First-principles data

AM05 gives an atomically thin sheet of ScSbS₃ an ionization energy of 5.9 eV.

DFT-PBE gives VMoN₂ (vanadium molybdenum nitride) (R3̄m, no. 166) (remark: doubtful) an average volume per atom of 9 Å3/atom.

DFT-PBEsol predicts that stannite Cu2HgSnSe4 (I-42m) has an average volume per atom of 24 Å3/atom. In the lab, it shows a volume of 24.25 Å³/atom (diffraction).

DFT-PBE predicts that Si2GeSn (P3m1) (+1.6% uniaxial strain along [11-20]) has a density of states within about 0.2 eV of the Fermi energy of 0.049 states/eV per atom, an elastic strain energy of 2.076 meV/atom and a uniaxial tensile stress (negative in compression) of 1.656 GPa.

DFT-r2SCAN predicts that Si₂GeO₆ (C2, no. 5) has a computed E_gap of 5.2 eV.

DFT-r2SCAN gives ordered CsSn₀.₅Ge₀.₅Br₁.₅Cl₁.₅ (Pmmm, no. 47) a computed smallest valence-to-conduction band gap at the same k-point of 0.176 eV.

PET-OMat-S (machine-learned potential) gives rhombohedral GeSe (R3m) a compression modulus of 35 GPa. When GeSe (Pnma) is measured, the bulk modulus is 37.9 GPa.

DFT-PBE gives C (Fd3̄m, no. 227) ((111) plane strained biaxially by -1%) an average volume per atom of 6 Å3/atom. When unstrained C (Fd-3m) is measured, the volume is 5.67 Å³/atom (293 K, diffraction).

DFT-PBE gives DyMn₈As₂P₃ (Pmmn, no. 59) an average volume per atom of 14 Å3/atom.

DFT-r2SCAN gives Zr₄In₂BO (P3̄m1, no. 164) an E_form of -1.0 eV atom⁻¹.

HSEsol predicts that Zn₃Se₂Te (P3̄m1, no. 164) has a computed E_gap of 0.0 eV.

DFT-PBEsol predicts that Ti₂N₂Se (Cmc2₁, no. 36) has a CBM effective mass of 0.88 m_0.

PET-MAD-S 1.6 (machine-learned potential) gives RuO2 (P42/mnm) a lowest zone-centre optic mode frequency (negative when imaginary) of 170.8 1/cm.

MACE-MPA-0 (machine-learned potential) gives intermetallic BaPt₅ (P6/mmm, no. 191) (-1.5% biaxial strain parallel to (0001), zero out-of-plane strain) an elastic strain energy of 9.408 meV/atom and a mean in-plane stress (negative in compression) of -5.260 GPa.

SevenNet-0 (machine-learned potential) predicts that LiTlF₄ (lithium thallium fluoride) (R3̄m, no. 166) has a lowest zone-centre optic mode frequency (negative when imaginary) of -163.2 1/cm.

DFT-r2SCAN predicts that InAlSb2 (Amm2) (+1.5% shear strain between [100] and [010]) has a density of states within about 0.2 eV of the Fermi energy of 0.420 states/eV per atom and a shear stress of 0.447 GPa.